Computed values

Y2Lu3Ge3 [#63] by DFT (r2SCAN) -> calculated band gap 0.00 eV
ZnNaPS4 [#82] by G0W0 with spin-orbit coupling -> calculated band gap 4.92 eV
PdLi4H4 [#139] by DFT (r2SCAN) -> calculated band gap 0.00 eV
Al7LiSi2N10 [#4] by DD-r²SCANH -> calculated band gap 6.50 eV
LaSeCl [#62] by r²SCAN+rVV10 -> calculated band gap 1.65 eV
IrTe2 [#12] by r²SCAN+rVV10 -> calculated band gap 0.00 eV [experiment: band gap = 0 eV (a metal, no gap)]
Th2O2NF [#115] by hybrid DFT (HSE06) -> calculated band gap 4.69 eV
ScNaF4 [#125] by hybrid DFT (HSE06) -> calculated band gap 8.49 eV